DFT results

GGA-PBEsol run on LiCuGa2Se4 (I-4), +1.5% uniaxial strain along [110] (remark: without LO-TO splitting) finished: highest optical phonon frequency at Γ = 363 cm-1
r²SCAN run on kesterite-type Cu₂ZnSnS₄ (remark: without LO-TO splitting) finished: highest optical phonon frequency at Γ = 344 cm-1 [expt.: highest zone-centre phonon 352 cm⁻¹ (single crystal, polarised Raman scattering)]
HSE run on AlB₃P₂As₂ (Cmm2) (remark: without LO-TO splitting) finished: highest optical phonon frequency at Γ = 694 cm-1
PET-OMat-S (machine-learned potential) run on ScZrRuCo (P4mm), -2.4% biaxial strain in the (100) plane (remark: without LO-TO splitting) finished: highest optical phonon frequency at Γ = 317 cm-1